First-principles data

B1 zinc oxide | PBE | bulk modulus B$_{0}$: 168 GPa; vs measured: bulk modulus = 202.5 GPa (powder, 300 K, high-pressure X-ray diffraction)
zinc-blende aluminum phosphide in F$\bar{4}$3m | LDA | bulk modulus B$_{0}$: 90 GPa; vs measured: bulk modulus = 95 GPa
half-Heusler ZrNiSn in F-43m | PET-OMAD-S (machine-learned potential) | bulk modulus B$_{0}$: 125 GPa
Zr$_{4}$CN$_{3}$ in Pm$\bar{3}$m | PET-OMAD-S (machine-learned potential) | bulk modulus B$_{0}$: 232 GPa